DFT results

Sn2AgMg (P4/mmm, No. 123) was studied in PBEsol, where its formation energy equals -0.08 eV per atom.
Sn3InLu2O6 (C2/m, No. 12) (-2% biaxial strain in the (010) plane) was studied in HSE06, where its volume equals 16.0 Å³ per atom.
scandium vanadate (P2/c, No. 13) (at 3 GPa) was studied in r2SCAN (remark: without LO-TO splitting), where its highest zone-center phonon equals 874 cm⁻¹. Experimentally, ScVO4 (I41/a) at ambient pressure has a highest zone-centre phonon of 826.1 cm⁻¹ (powder, Raman).
Within MS1, Ga7AsSb6 (R3m) (remark: doubtful: it includes the strain energy of another functional's geometry) is found to have a formation energy of -0.16 eV per atom.
Mo2Ti3 (R-3m, No. 166) (+1% biaxial strain in the (0001) plane) was studied in optB88-vdW, where its volume equals 16.3 Å³ per atom.
Within r2SCAN, NbMnSc2O7 (Cm, No. 8) is found to have a magnetic moment of 0.36 μB per atom.
RhSc3Y3Si2 (P-62m, No. 189) was studied in PBEsol, where its formation energy equals -0.69 eV per atom.
Within PET-OMat-S (machine-learned potential), Hg3Cd3Se5Te (P3m1, No. 156) (-1.5% biaxial strain in the (10-10) plane, other dimensions held) is found to have a lowest optical phonon at the zone centre (negative if imaginary) of 14.51 cm⁻¹.